DFT results

Compound; Space group; System; Method; Remark; Result; observed
Cd₂MnS₃; P6₃mc; +1% biaxial strain in the (11-20) plane; DFT (PBEsol); not the ground state; magnetic moment per atom 0.83 μB/atom; -
ScGaAl2N4; Pmm2; -1% biaxial strain in the (001) plane; DFT (PBEsol); -; computed energy band gap 2.57 eV; -
famatinite-type Cu₃AsSe₄; -; -; DFT (PBEsol); without LO-TO splitting; top zone-centre optical mode 224 cm^-1; -
Y2Ir2In; Immm; -; r²SCAN+rVV10; -; E_f -0.84 eV/atom; -
Sc₂Au₃In₂; R3̄m; -; r2SCAN meta-GGA; -; volume 21.2 Å³ per atom; -
Sr₄GeTeI₂; P2/m; +1.5% uniaxial strain along [100]; HISS; -; computed energy band gap 0.77 eV; -
Zn₄Se₂STe; Pm; -; BEEF-vdW; doubtful: it relaxed to a cell whose proportions differ from the given one's by over 8%; "harmonic average of the effective mass of holes over crystal directions 0.506 m_e; GH 9.87 GPa; modulus of elasticity (Hill average) 23.69 GPa; frequency of the highest optical mode at Γ in the computed cell 277.3 cm^-1; mixing energy relative to Zn₄Se₃Te and Zn₄S₃Te in the Pmm2 structure 3.012 meV per atom; Voigt-Reuss-Hill Poisson ratio ν_VRH 0.200"; -
TaS₂ (tantalum(IV) sulfide); R3̄m; +4.5% shear strain between [11-20] and [1-100]; r²SCAN+D3(BJ); without LO-TO splitting; top zone-centre optical mode 382 cm^-1; unstrained TaS2 (2H, P63/mmc): highest zone-centre phonon 400 cm⁻¹ (Raman spectroscopy)
WRuCu₂; I4̄m2; -; HSE06 hybrid DFT; -; "N(E) within ~0.2 eV of EF 0.297 states/eV per atom; avg. Fermi velocity vF 4.043 10⁵ m/s"; -
L10 AuCu; -; -2% uniaxial strain along [100]; r2SCAN meta-GGA; -; volume 14.5 Å³ per atom; unstrained AuCu (P4/mmm): volume 14.39 Å³/atom (diffraction)
BaSrAlGa₃O₈; P3; -; r2SCAN meta-GGA; -; "mean clamped-ion dielectric constant 3.165; directionally averaged long-wavelength refractive index 1.779; birefringence n∥ − n⊥ relative to the optic axis -0.053"; -
TaRu₂Co; P4/mmm; -; TM; -; volume 13.6 Å³ per atom; -
RbCsMgBr₄; I4mm; -; PET-OMat-S (machine-learned potential); -; "elastic constant C44 4.11 GPa; frequency of the highest optical mode at Γ in the computed cell 213.0 cm^-1; Voigt-Reuss-Hill Poisson ratio ν_VRH 0.298; speed of sound (longitudinal, polycrystalline) 2.550 km/s; S-wave velocity of the polycrystalline material 1.367 km/s; elastic-constant Debye temperature TD 136.1 K"; -
Cd₂Zn₄SeTe₅; P3m1; -; r2SCAN meta-GGA; -; "lowest zone-center optical phonon frequency (negative if imaginary) 21.75 cm^-1; Tr(κL)/3 at 300 K 3.169 W/m·K; κ_lat ⊥ c at 300 K 3.438 W/m·K; orientation-averaged phonon thermal conductivity at 300 K for isotopically pure material 3.217 W/m·K"; -
HfTi3P4; Pm-3m; -; r²SCAN+rVV10+SOC; -; N(E) within ~0.2 eV of EF 0.588 states/eV per atom; -
Cs₂CdSnCl₆; Fm3̄m; -; HSE06 hybrid DFT; -; computed direct band gap 3.429 eV; -
ordered Hf₀.₅Ti₀.₅O₂; I4₁md; +2.4% uniaxial strain along [001]; HSE06 hybrid DFT; -; "cell length a 6.615 angstrom; unit-cell edge length c 6.320 angstrom; density 6.974 g/cm³; average nearest-neighbor distance 1.975 angstrom; shortest center-to-vertex distance in the O coordination polyhedron 1.933 angstrom; maximum first-shell O–neighbour separation r_max 2.102 angstrom"; unstrained Hf0.5Ti0.5O2 (Pbcn): density 7.21 g/cm³
Y6NbS12; R-3; -; r2SCAN meta-GGA; -; N(E) within ~0.4 eV of EF 0.491 states/eV per atom; -
HfWSi; Fmmm; -; DFT (PBEsol); -; "lowest zone-center optical phonon frequency (negative if imaginary) 96.05 cm^-1; total EPC strength λ 0.522; electron mean free path (EMFP) at 300 K 3.559 nm"; -
ordered MoGe₀.₅Si₁.₅; Cm; -; HSE06 hybrid DFT; -; computed energy band gap 0.00 eV; -
LaPtP; P6₃/mmc; on the lattice of LaPtAs; r2SCAN meta-GGA; -; "average nearest-neighbor distance 2.764 angstrom; mean bond length between the P site and its 3 nearest neighbours 2.522 angstrom"; -
BaMgCuAs₂; I4̄m2; -; HSE06 hybrid DFT; doubtful: it relaxed to a cell whose proportions differ from the given one's by over 8%; lowest zone-center optical phonon frequency (negative if imaginary) 63.55 cm^-1; -
La2PdIrAl4; Amm2; -; DFT (PBEsol); -; lowest zone-center optical phonon frequency (negative if imaginary) 71.13 cm^-1; -
InAl₂NAs₂; Immm; -; DFT-LDA; -; E_f -0.25 eV/atom; -